AuBrF6 (P21): theory against experiment

### Volume
| source | value | notes |
|---|---|---|
| r2SCAN+rVV10 | 15.17 Å³/atom | calculated |
| expt. | 16.37 Å³/atom | diffraction |